First-principles data

compound, space group, case, theory, remark, result, experimental value
D03 GaFe₃, -, -, HISS, -, electronic density of states near the Fermi level (within about 0.2 eV) 0.243 states/eV per atom; spin polarisation near the Fermi level -16.65 %; largest on-site spin moment 3.296 Bohr magnetons, ordered moment = 2.5 μB (for Fe)
PtIrMoW, Pmmm, -, r²SCAN, -, electronic density of states near the Fermi level (within about 0.2 eV) 0.546 states/eV per atom; average band velocity magnitude at EF 5.170 10⁵ m/s, -
Cu₃ZrS₄, P4̄3m, with the lattice vectors of TiCu₃S₄, HSE12s+SOC, "doubtful: the average over energy may be far from the value at the Fermi level itself, and can even change the other way", electronic density of states near the Fermi level (within about 0.2 eV) 0.893 states/eV per atom, -
TaAl, Cmcm, -, r²SCAN, -, electronic density of states near the Fermi level (within about 0.2 eV) 0.448 states/eV per atom; direction-averaged Drude plasma frequency 4.871 eV; directionally averaged resistivity–mean free path product 12.87 10⁻¹⁶ Ω m², -
GaCuPt₂, Pmmm, -, r2SCAN+SOC, -, electronic density of states near the Fermi level (within about 0.2 eV) 0.249 states/eV per atom; average band velocity magnitude at EF 8.563 10⁵ m/s, -
Zn₄CuIr₂, Cmmm, with the lattice vectors of Ir₂AuZn₄, BLYP, -, electronic density of states near the Fermi level (within about 0.2 eV) 0.264 states/eV per atom, -
Nb₂PtS₄Se₂, C2/m, -, rVV10, -, electronic density of states near the Fermi level (within about 0.2 eV) 0.189 states/eV per atom; arithmetic mean of the Voigt and Reuss shear moduli 22.07 GPa; aggregate Young's modulus Y (VRH) 56.80 GPa; polycrystalline Poisson's ratio ν (Hill average) 0.287, -
B20 nickel monosilicide, -, -, TASK, -, electronic density of states near the Fermi level (within about 0.2 eV) 0.290 states/eV per atom, -
Hg₂Ag₂LaMg, P3̄m1, -, r2SCAN+D3(BJ), -, electronic density of states near the Fermi level (within about 0.2 eV) 0.610 states/eV per atom, -
FeV₅, Cmmm, -, HSE, -, electronic density of states near the Fermi level (within about 0.2 eV) 0.649 states/eV per atom, -
Mo₃Co, Immm, +1% uniaxial deformation along [001], HISS, -, electronic density of states near the Fermi level (within about 0.2 eV) 0.482 states/eV per atom; spin polarisation near the Fermi level 0.32 %; largest on-site spin moment 2.095 Bohr magnetons, -
NbTa₂VC₄, Cmmm, -, r²SCAN, -, electronic density of states near the Fermi level (within about 0.2 eV) 0.380 states/eV per atom, -
Ga₄NAs₃, Pmm2, -, HSE03, -, electronic density of states near the Fermi level (within about 0.2 eV) 0.015 states/eV per atom, -
ZnCuMg₆, I4/mmm, -, GGA-PBEsol, -, electronic density of states near the Fermi level (within about 0.2 eV) 0.375 states/eV per atom; arithmetic mean of the Voigt and Reuss shear moduli 18.43 GPa; aggregate Young's modulus Y (VRH) 48.79 GPa; stiffness matrix element C11 84.86 GPa; stiffness matrix element C12 15.54 GPa; stiffness matrix element C13 42.37 GPa, -
Sn₃IrLa, I4mm, -, HSE, -, electronic density of states near the Fermi level (within about 0.2 eV) 0.259 states/eV per atom; arithmetic mean of the Voigt and Reuss shear moduli 31.20 GPa; aggregate Young's modulus Y (VRH) 83.78 GPa; stiffness matrix element C11 153.4 GPa; stiffness matrix element C12 46.53 GPa; stiffness matrix element C13 63.91 GPa, -
Pt₄Cu, I4/m, "under biaxial strain of +1.6% in the (001) plane, other dimensions fixed", GGA-PBEsol, -, electronic density of states near the Fermi level (within about 0.2 eV) 1.301 states/eV per atom; E_strain 12.15 meV per atom; mean in-plane stress (negative in compression) 7.979 GPa, -